| Formula | Space group | System | Method | Result | lab value |
|---|---|---|---|---|---|
| Zr5Pb3Te | P6_3/mcm | - | DFT (PBEsol) | enthalpy of formation -0.47 eV/atom | - |
| Nb3Ni2Rh4B6 | P1 | - | DFT (r2SCAN) | enthalpy of formation -0.55 eV/atom | - |
| NaMnSb | P4/nmm | transition: Néel | r2SCAN+rVV10 fit to orders | paramagnetic Curie temperature θp by total-energy mapping of magnetic orders -1678 K; spin-wave bandwidth (total-energy mapping method) 127 meV; magnon velocity vm by energy-mapping analysis 27.0 km s⁻¹ | - |
| SrHfO3 | Pnma | - | G₀W₀@r2SCAN | lowest direct r2SCAN+G0W0 bandgap 6.56 eV; G₀W₀/r²SCAN gap difference Eg(direct) − Eg(fundamental) 0.04 eV | SrHfO3 (Pnma): band gap = 6.1 eV (film, spectroscopic ellipsometry) |
| CsLi2BAs2 | I4/mmm | - | r2SCAN, of the electrons alone, at long wavelengths | refractive index anisotropy (Δn) 0.860; optical index n 2.435 | - |
| La2Ti2O7 | P21 | - | hybrid DFT (HSE06) | calculated Eg 4.48 eV | optical gap = 4.0 eV |
| RbBrO3 | R3m | - | DFT (r2SCAN) | V/N 18.0 Å³/atom | - |
| SrMgPd | P4/nmm | wavelength: 800, thickness: 10 | PBEsol, for the best-conducting or the mean polarisation | lowest plasmon energy for the most conductive or the average polarisation 6.45 eV | - |
| ClO3F | R3m | - | r2SCAN+rVV10 | net magnetization 0.00 μB/atom | - |
| CsZrBrCl6 | P-1 | - | r2SCAN+rVV10 | calculated Eg 2.17 eV | - |
| ThPt2 | I4/mmm | - | DFT (r2SCAN) | spectral width of the transparent region above the lowest plasmon frequency 0.00 eV; width of the photon-energy interval showing hyperbolic behaviour 0.00 eV; C*ab 4; color coordinate L* 77; a* value 1; b* 4 | - |
| La2MgTiO6 | P21/c | - | hybrid DFT (HSE06) | calculated minimum vertical gap between the valence and conduction bands 3.33 eV | - |